Computed values

As measured, MoMgO4 (C2/m) has a refractive index of 1.84 (powder, at 589 nm, greatest principal value, grain immersion in white light). wolframite-type MoMgO$_4$ was studied in HSEsol (remark: of the electrons alone, at long wavelengths), where its refractive index equals 2.06 and its birefringence equals 0.219.

Experimentally, LiAl(PO4)(OH) (P-1) has a refractive index of 1.6211 (at 589 nm, least principal value). LiAl(PO4)(OH) (space group P-1) was studied in PBEsol (remark: of the electrons alone, at long wavelengths), where its refractive index equals 1.67 and its birefringence equals 0.0342.

When CdS (P63mc) is measured, the refractive index is 2.48 (at 630 nm) and the size of the birefringence is 0.014 (single crystal, at 550 nm). Within r²SCAN0, wurtzite CdS (space group P6$_3$mc, #186) (remark: of the electrons alone, at long wavelengths) is found to have a refractive index of 2.20 and a birefringence of 0.0112.

Experiment gives ScSmO3 (Pnma) a refractive index of 2.07 (film, ellipsometry at 400 nm). orthorhombic perovskite ScSmO$_3$ was studied in PBE (remark: of the electrons alone, at long wavelengths), where its refractive index equals 2.20 and its birefringence equals 0.0631.

Experiment gives Al2MgO4 (Fd-3m) a refractive index of 1.723 (spinel, at 589 nm, synthetic). Al$_2$MgO$_4$ spinel was studied in r²SCAN+D3 (remark: of the electrons alone, at long wavelengths), where its refractive index equals 1.70 and its birefringence equals 0.000.

In the lab, Sb2Se3 (Pnma) shows a refractive index of 4.939 (at 800 nm, crystalline state, ellipsometry). orthorhombic Sb$_2$Se$_3$ was studied in PBE+D3 (remark: of the electrons alone, at long wavelengths), where its refractive index equals 4.64 and its birefringence equals 1.13.

When MgS (Fm-3m) is measured, the refractive index is 2.268 (at 589 nm, 298 K). B1 MgS (r2SCAN-optimized structure) was studied in r²SCAN with independent particles and r²SCAN's gap, at 589 nm, where its refractive index equals 2.35 and its birefringence equals 0.000.

When Be3Al2Si6O18 (P6/mcc) is measured, the refractive index is 1.59 (beryl, single crystal, at 589 nm, red gem) and the size of the birefringence is 0.006 (beryl, aquamarine and emerald). Be3Al2Si6O18 (space group P6/mcc) was studied in PBE0 (remark: of the electrons alone, at long wavelengths), where its refractive index equals 1.55 and its birefringence equals 0.00287.

orthorhombic ZnEr$_2$BaO$_5$ (space group Pnma, #62) was studied in B3LYP (remark: of the electrons alone, at long wavelengths), where its refractive index equals 1.98 and its birefringence equals 0.0155.

wolframite WNiO$_4$ (geometry: r2SCAN+U) was studied in r²SCAN+U with independent particles and HSE06's gap, at long wavelengths, where its refractive index equals 2.28 and its birefringence equals 0.123.

As measured, Mg3(BO3)2 (Pnnm) has a refractive index of 1.653 (at 589 nm, middle principal value, optical mineralogy). Mg3(BO3)2 (space group Pnnm) was studied in PBE (remark: of the electrons alone, at long wavelengths), where its refractive index equals 1.70 and its birefringence equals 0.0231.

As measured, NH6AsO4 (I-42d) has a refractive index of 1.5754 (at 300 nm, along c). Within r²SCANh, KDP-type NH$_6$AsO$_4$ (remark: of the electrons alone, at long wavelengths) is found to have a refractive index of 1.55 and a birefringence of 0.0823.